Within GFN1-xTB (tight binding), monoclinic ordered Zn0.5Cd0.5Ga2O4 (C2/m) is found to have a Hill-averaged shear modulus GH of 37.41 GPa, an E_Hill of 99.47 GPa, a highest Γ-point phonon frequency of the simulation cell of 517.0 cm^-1, a ΔE_mix vs. Imma ZnGa2O4 and Imma CdGa2O4 of -27.77 meV/atom, an isotropic Poisson ratio (VRH) of 0.329 and a polycrystalline P-wave velocity of 4.935 km/s.
Within r²SCAN, half-Heusler NbIrGe (-1.5% uniaxial strain along [111]) is found to have a ΔE vs. the undeformed cell of 3.455 meV/atom and a uniaxial tensile stress (negative in compression) of -4.033 GPa.
MoAs2 (C2/m) (+2.25% shear strain between [001] and [010]) was studied in PET-MAD-S 1.6 (machine-learned potential), where its ΔE vs. the undeformed cell equals 2.289 meV/atom and its τ_shear equals 1.855 GPa.
Sc2Ni2Si (Immm) was studied in r²SCAN, where its volume per atom equals 15 Å^3/atom.
orthorhombic AgCu3 intermetallic (Pmmm) was studied in HSE06 (remark: doubtful: it includes the strain energy of another functional's geometry), where its E_form equals 0.1 eV/atom.
orthorhombic AgGa2Ge5 (silver gallium germanide) (Fmmm) was studied in PBEsol, where its volume per atom equals 18 Å^3/atom.
Experiment gives unstrained Ni (Fm-3m) an ordered moment of 0.62 μB (for Ni, neutron scattering). hcp Ni (P63/mmc) (+4.5% shear strain between [1-100] and [11-20]) was studied in MGGAC, where its DOS within ~0.2 eV of EF equals 1.027 states/eV per atom, its average Fermi velocity equals 3.628 10⁵ m/s, its spin polarization near EF equals -73.31 % and its highest spin moment of any atom equals 0.719 μ_B.
Experiment gives unstrained Sr2GeSe4 (Ama2) a band gap of 2.0 eV (optical). orthorhombic Sr2GeSe4 (Ama2) (-1.5% biaxial strain in the (001) plane) was studied in r2SCANh, where its calculated Eg^dir equals 2.661 eV.
Within PBEsol, monoclinic Y2ScCu3O6 (yttrium scandium copper oxide) (C2/m) (remark: doubtful: it relaxed to a cell whose proportions differ from the given one's by over 8%) is found to have an orientationally averaged effective hole mass (harmonic average) of 2.857 m_0, a Hill-averaged shear modulus GH of 38.84 GPa, an E_Hill of 106.3 GPa, a highest Γ-point phonon frequency of the simulation cell of 681.9 cm^-1, a ΔE_mix vs. R-3m ScCuO2 and R-3m YCuO2 of 11.03 meV/atom and an isotropic Poisson ratio (VRH) of 0.368.
orthorhombic Ag3Sn (-2% biaxial strain in the (001) plane) was studied in WC, where its DOS within ~0.2 eV of EF equals 0.287 states/eV per atom.
orthorhombic AlB2PAs2 (Imm2) was studied in TASK, where its conduction-band effective mass equals 0.35 m_0.
Within PET-MAD-S 1.6 (machine-learned potential), Pt2ZnB (Imma) is found to have a ΘD (elastic) of 180.5 K.
Within HSE06+D3, triclinic AsCl2Br (P1) (at 8 GPa) is found to have a calculated Eg^dir of 2.121 eV.
orthorhombic phosphorus pentaselenide (Fdd2) was studied in LDA, where its conduction-band effective mass equals 0.53 m_0.
Within HSE06, tetragonal CuAgCoBr4 (copper silver cobalt bromide) (I-4) is found to have a volume per atom of 29 Å^3/atom.
HfAl2Si (Cmcm) was studied in PBEsol, where its electrical resistivity at 300 K equals 19 μΩ cm.
Within r²SCAN, NaCu3S2 (P-3m1) is found to have a calculated Eg^dir of 1.332 eV.
monoclinic LiO8 (lithium oxide) (Cm) (at 3 GPa) was studied in PBEsol, where its volume per atom equals 10 Å^3/atom.
Within PBEsol, orthorhombic Zr4CN (Cmmm) (+1% biaxial strain in the (010) plane) is found to have a lowest zone-center optical phonon frequency (negative if imaginary) of 63.33 cm^-1.
tetragonal ordered BeSn0.5Ge0.5P2 (I-4) was studied in HSE06, where its calculated Eg^dir equals 1.873 eV.
triclinic Mg2Zn4Se4STe (P1) was studied in PET-MAD-S 1.6 (machine-learned potential), where its Hill-averaged shear modulus GH equals 23.17 GPa, its E_Hill equals 60.93 GPa, its highest Γ-point phonon frequency of the simulation cell equals 335.7 cm^-1, its ΔE_mix vs. P3 Mg2Zn4S5Te and P3 Mg2Zn4Se5Te equals -1.822 meV/atom, its isotropic Poisson ratio (VRH) equals 0.315 and its polycrystalline P-wave velocity equals 4.376 km/s.
hexagonal TaNi2 intermetallic (P6/mmm) was studied in PBEsol, where its compression modulus equals 231 GPa.
Within r²SCAN, tetragonal Ca2ZnSn intermetallic (P4/mmm) is found to have a volume per atom of 26 Å^3/atom.
Within OFR2, orthorhombic HgSnBiSb (mercury tin bismuth antimonide) (I2_12_12_1) is found to have a calculated band gap of 0.0 eV.
orthorhombic Mn2IrB2 (manganese iridium boride) (Cmmm) was studied in PBEsol+DMFT, where its largest lasting magnetic moment of any d shell in the paramagnetic regime equals 2.243 μ_B and its largest instantaneous d-shell magnetic moment equals 2.792 μ_B.
When unstrained ZnSnAs2 (I-42d) is measured, the band gap is 0.7 eV. Within PBE0, tetragonal zinc tin arsenide (I-42d) (on the lattice of ZnSnP2) is found to have a calculated Eg^dir of 1.867 eV.
tetragonal Cd2Y6Ga3Si (cadmium yttrium gallium silicide) (I4mm) was studied in PBEsol, where its elastic tensor component C33 equals 86.31 GPa, its elastic tensor component C44 equals 48.64 GPa, its isotropic Poisson ratio (VRH) equals 0.321, its polycrystalline P-wave velocity equals 4.210 km/s, its transverse wave speed cT in a polycrystalline solid equals 2.163 km/s and its ΘD (elastic) equals 254.6 K.
tetragonal SrMgS2 (strontium magnesium sulfide) (P4/mmm) was studied in r2SCAN+D4, where its orientationally averaged effective hole mass (harmonic average) equals 0.488 m_0.
Zr2TiAg (P4/mmm) (on the lattice of Zr2TiCu) was studied in PBEsol (remark: doubtful), where its average Fermi velocity equals 2.996 10⁵ m/s.
Within r²SCAN, rhombohedral ordered Mg0.4Zn0.6S0.6Te0.4 (R3m) (+2% uniaxial strain along [1-100], other dimensions held) is found to have a calculated band gap of 1.0 eV.
Within BEEF-vdW, Ag2ZnGeTe4 (I-42m) is found to have a volume per atom of 33 Å^3/atom.
In experiments on TlGaSe2 (I4/mcm), the volume is 26.01 Å³/atom (diffraction). orthorhombic thallium gallium diselenide (Pmn2_1) was studied in PBEsol, where its volume per atom equals 25 Å^3/atom.